Computed values

PBE+D3(BJ) gives cadmium chloride [R-3m, no. 166] (+2% (0001) biaxial strain, out-of-plane dimension fixed) a static ε_r of 7.3.
rev-vdW-DF2 gives ordered Si2.5Ge0.5C2 [R3m, no. 160] an atomic volume of 12.6 Å3/atom.
DFT (PBE) predicts that Tm4CrGa6Sn6 [Im-3m, no. 229] has an atomic volume of 21.8 Å3/atom.
DFT-LDA predicts that PtNiTe2 [R3m, no. 160] (+2.25% (0001) biaxial strain, out-of-plane dimension fixed) has an average DOS within approximately ±0.2 eV of the Fermi level of 0.565 states/eV per atom, an avg. Fermi velocity v_F of 6.123 10⁵ m/s, a strain energy per atom of 13.88 meV per atom and an average in-plane stress (tensile positive) of 4.619 GPa.
Experimentally, LiMnO2 (Pmmn) has an ordered moment of 3.69 μB (for Mn, at 11 K, by neutron diffraction, on a powder). DFT (PBE) predicts that lithium manganese(III) oxide [P2/c, no. 13] (pressurized to 4 GPa) has a harmonic mean of the directional hole effective masses of 0.814 m0 and a largest atomic spin magnetic moment of 3.417 Bohr magnetons.
DFT-LDA gives PdPt5 [P-6m2, no. 187] an average DOS within approximately ±0.2 eV of the Fermi level of 1.827 states/eV per atom.
B3LYP predicts that BaSnZr2O6 [P4/mmm] has a theoretical E_g (direct) of 4.672 eV.
r2SCAN meta-GGA predicts that scandium [R-3m, no. 166] (under biaxial strain of +2% in the (0001) plane) has an average DOS within approximately ±0.2 eV of the Fermi level of 1.783 states/eV per atom and an avg. Fermi velocity v_F of 2.302 10⁵ m/s.
r2SCAN meta-GGA predicts that a sheet of InI has a harmonic mean of the directional hole effective masses of 0.336 m0 and a mean 2D Young's modulus of 11.86 N/m.
r2SCAN meta-GGA predicts that HfSnS4 [Imma] has a harmonic mean of the directional hole effective masses of 0.739 m0.
r2SCAN meta-GGA gives Mg3PAs [Pmm2, no. 25] (remark: doubtful) a harmonic mean of the directional hole effective masses of 0.415 m0.
DFT (PBE) predicts that HfCo6Ge6 [P6/mmm] (+1% uniaxial strain along [11-20]) has an average DOS within approximately ±0.4 eV of the Fermi level of 0.682 states/eV per atom.